DFT results

Compound & Space group & experiment & Method & Result \\
\hline
B2 MgAu & Pm-3m & - & DFT-PBEsol & K$_{0}$ 93 GPa \\
B1 KF & - & volume 19.11 Å³/atom (diffraction) & DFT-PBE & average volume per atom 19.8 Å³ per atom \\